First-principles data

HSE06 run on Na2ZnBr4 (#65) finished: unit-cell parameter a = 8.619 Å, lattice parameter b = 11.72 Å, unit-cell parameter c = 3.971 Å, density = 3.567 g cm⁻³, ⟨d_NN⟩ = 2.733 Å, shortest center-to-vertex distance in the Br coordination polyhedron = 2.622 Å
PBEsol run on Mn4FeRu3Ni4Sn4 (#215) finished: mean atomic volume = 13.9 Å^3/atom
PBEsol run on Pd6CoNi2Sn3 (#12) finished: formation energy = -0.35 eV per atom
PBEsol run on Ir2Pd2CoNi3Si4 (Fmm2), Fmm2 order finished: electronic density of states near the Fermi level (within about 0.4 eV) = 0.538 states/eV per atom
HSE06 run on HgAsP (#160) (remark: doubtful: it relaxed to a cell whose proportions differ from the given one's by over 8%) finished: G_VRH = 12.06 GPa, Young's modulus E in the Hill approximation = 29.79 GPa, C11 = 92.03 GPa, C12 = 15.81 GPa, C13 = 2.42 GPa, C33 = 12.80 GPa
PET-MAD-S 1.6+D3(BJ) (machine-learned potential) run on Hf3Pt2S7Se3 (#156) finished: mean atomic volume = 21.5 Å^3/atom
PBEsol run on Gd2S3-type Y2O3 (#62), +0.8% equibiaxial strain in (001) finished: E_strain = 1.448 meV atom⁻¹, mean in-plane normal stress in the tension-positive convention = 2.366 GPa
HSE06+D3 run on C16H4F6N2S2 (P-1) (remark: doubtful) finished: harmonic average of the effective mass of holes over crystal directions = 6.646 m_e
r2SCAN+rVV10 run on Pb3O4 (#55), uniaxial [100] strain of +0.5% finished: calculated direct gap E_g,dir = 1.912 eV
r2SCAN run on TlFeSe2 (#12), uniaxial [010] strain of -3% (remark: not the ground state; doubtful) finished: mean atomic volume = 24.3 Å^3/atom [experimental value: unstrained TlFeSe2 (C2/m): volume 25.75 Å³/atom (diffraction)]
HSE06 run on YSc2S3 (P-3m1) (remark: doubtful: it includes the strain energy of another functional's geometry) finished: formation energy = -2.05 eV per atom
r2SCAN run on RhPtCu2Al2 (#42) finished: formation energy = -0.24 eV per atom
r2SCAN run on Cu2CdSnO4 (Imm2) (remark: not the ground state) finished: magnetic moment per atom = 0.25 μ_B/atom
HSE06 run on Pb2TiO4 (I4/mmm) finished: mean atomic volume = 14.0 Å^3/atom
rev-vdW-DF2 run on Pt3Cu5 (#99) finished: electronic density of states near the Fermi level (within about 0.2 eV) = 0.553 states/eV per atom
SOGGA11 run on Mn4Pt5 (I4/mmm) finished: magnetic moment per atom = 1.75 μ_B/atom